When neutral antisite Hg on the Zn sublattice (HgZn) (site 2 of 3) in Cd$_2$HgZn$_3$S$_6$ (space group P3m1) (36-atom cell) is calculated with PBEsol, the computed widest DOS gap near the Fermi level E$_F$ is 0.707 eV and the computed energy gap between occupied and unoccupied states is 0.707 eV.

When spinel Mg$_2$GeO$_4$ is calculated with MS-B86bl, the computed widest DOS gap near the Fermi level E$_F$ is 3.777 eV and the computed energy gap between occupied and unoccupied states is 3.777 eV. In the lab, Mg2GeO4 (spinel, Fd-3m) shows an optical gap of 5.1 eV (film, spectroscopic ellipsometry).

We ran DD-r2SCANH on FrAg$_2$CuSe$_2$ (space group C2/m) and found that its computed widest DOS gap near the Fermi level E$_F$ is 3.427 eV and its computed energy gap between occupied and unoccupied states is 3.427 eV.

When Zn$_2$Sn$_2$AsSb$_3$ (space group C2) is calculated with LC-ωPBE+SOC, the computed widest DOS gap near the Fermi level E$_F$ is 4.749 eV and the computed energy gap between occupied and unoccupied states is 4.749 eV.

We ran PBE0 on Ga at the As position (GaAs) in Sb$_2$AsS$_2$ (space group C2/m) (25% Ga) and found that its computed widest DOS gap near the Fermi level E$_F$ is 1.448 eV and its computed energy gap between occupied and unoccupied states is 1.448 eV.

We ran HSE06 on In at the Ga position (InGa) (site 1 of 2) in Ga$_2$AlN$_3$ (space group P31m) (1 in 12) and found that its computed widest DOS gap near the Fermi level E$_F$ is 3.637 eV and its computed energy gap between occupied and unoccupied states is 3.637 eV. Experiment gives Ga2AlN3 (alloy, P63mc) a band gap of 4.09 eV (film, photoluminescence peak).

When InGa$_2$Sb$_3$ (space group Cc) is calculated with HSE06, the computed widest DOS gap near the Fermi level E$_F$ is 0.517 eV and the computed energy gap between occupied and unoccupied states is 0.517 eV.

When MgY$_2$S$_4$ (space group Cmc2$_1$) is calculated with PBEsol, the computed widest DOS gap near the Fermi level E$_F$ is 1.148 eV and the computed energy gap between occupied and unoccupied states is 1.148 eV. Experiment gives MgY2S4 (monoclinic) a band gap of 2.38 eV.

When a neutral F vacancy defect ($\mathrm{Va_{F}}$) (site 2 of 2) in KBaVF$_6$ (space group P3m1) (27-atom cell) is calculated with PBEsol, the computed widest DOS gap near the Fermi level E$_F$ is 4.389 eV and the computed energy gap between occupied and unoccupied states is 0.000 eV.

When B substituting for Zn in cubic ZnS (1 in 27) is calculated with r2SCAN, the computed widest DOS gap near the Fermi level E$_F$ is 2.491 eV and the computed energy gap between occupied and unoccupied states is 0.000 eV. When undoped ZnS (sphalerite, F-43m) is measured, the band gap is 3.6 eV.

We ran HSE06 on Al at the Mn position (AlMn) in MnSe (space group I$\bar{4}$m2) (1 in 16) (remark: doubtful: the moment doesn't fit the electron count, so bands are partly filled on this k-mesh) and found that its computed widest DOS gap near the Fermi level E$_F$ is 2.964 eV, its computed energy gap between occupied and unoccupied states is 0.000 eV, its total spin magnetic moment of the cell is 4.75 Bohr magnetons and its maximum local spin moment is 4.446 Bohr magnetons. When undoped MnSe (NaCl type, Fm-3m) is measured, the band gap is 2.5 eV.

When LiO (space group P4$_2$/mnm) is calculated with DD-PBE0, the computed widest DOS gap near the Fermi level E$_F$ is 8.165 eV and the computed energy gap between occupied and unoccupied states is 8.165 eV. Experimentally, LiO (P63/mmc) has an optical gap of 3.0 eV (powder, 295 K, UV/Vis diffuse reflectance).

We ran TM on 2H ε-GaSe and found that its computed widest DOS gap near the Fermi level E$_F$ is 1.240 eV and its computed energy gap between occupied and unoccupied states is 1.240 eV. Experimentally, GaSe (P-6m2) has a band gap of 2.1 eV (layered bulk, photoluminescence).

When a neutral Sn vacancy defect (VSn) in Cs$_2$SnSb$_2$ (space group C2/c) (30-atom cell) is calculated with r2SCAN+D3(BJ), the computed widest DOS gap near the Fermi level E$_F$ is 0.587 eV and the computed energy gap between occupied and unoccupied states is 0.587 eV.

We ran PBEsol on Pb substituting for Cu in delafossite CuAlO2 (space group R-3m) (6.25% Pb) and found that its computed widest DOS gap near the Fermi level E$_F$ is 1.280 eV and its computed energy gap between occupied and unoccupied states is 0.000 eV.

We ran HSE06 on a neutral N interstitial in Ga5AlN6 (space group C222) (24-atom cell) (remark: doubtful) and found that its computed widest DOS gap near the Fermi level E$_F$ is 2.027 eV.